formula, space group, functional, remark, result, experiment
Cu, Fm-3m, DFT-PBE, doubtful, stiffness matrix element C12 122.0 GPa; Poisson's ratio (Hill) 0.338; longitudinal sound speed in the polycrystalline material 4.846 km/s, "C12 = 121.4 GPa (cubic, single crystal, 298 K), Poisson's ratio = 0.35 (fcc, 293 K), longitudinal speed of sound = 4660 m/s (ultrasonic)"
Ni, Fm-3m, DFT-PBEsol, -, stiffness matrix element C12 183.3 GPa; stiffness matrix element C44 146.5 GPa; largest on-site spin moment 0.591 μ_B, "C12 = 147 GPa (single crystal, bulk value, ultrasonic), C44 = 124.2 GPa (single crystal, 298 K), ordered moment = 0.62 μB (for Ni, neutron scattering)"
fcc cobalt metal, -, DFT-PBEsol, -, stiffness matrix element C12 195.5 GPa; stiffness matrix element C44 167.9 GPa; largest on-site spin moment 1.706 μ_B, "C12 = 160 GPa (298 K), C44 = 92 GPa (298 K); Co (cubic close-packed (fcc), nanocrystalline, Fm-3m): ordered moment = 1.8 μB (film, 21.6 nm, for Co, 300 K, SQUID magnetometry)"
bcc elemental iron, Im-3m, DFT (LDA), -, stiffness matrix element C12 206.1 GPa; stiffness matrix element C44 153.3 GPa; largest on-site spin moment 2.030 μ_B; Poisson's ratio (Hill) 0.303; longitudinal sound speed in the polycrystalline material 6.834 km/s; transverse wave speed cT in a polycrystalline solid 3.630 km/s, "C12 = 141 GPa (α, single crystal), C44 = 116 GPa (α, 298 K), ordered moment = 2.18 μB (for Fe, spin moment, 3d plus 4s, neutron diffraction), Poisson's ratio = 0.293 (293 K, soft), longitudinal speed of sound = 5.96 km/s (bulk (plate) velocity), transverse speed of sound = 3.23 km/s (polycrystal, 293 K)"